Calculated properties

Crystal & Symmetry & Case & Method & Result & experiment \\
\hline
Sr$_{4}$Al$_{2}$PN & Amm2 & at the lattice parameters of Sr$_{4}$In$_{2}$PN & r²SCAN & calculated bandgap energy 0.0 eV & - \\
BaCuF$_{4}$ & Cmc2$_{1}$ & ε_[100] = -1%, uniaxial & PET-OMat-S (machine-learned potential) & cell volume per atom 15 Å3/atom & unstrained BaCuF4 (Cmc21): volume = 14.46 Å³/atom (diffraction) \\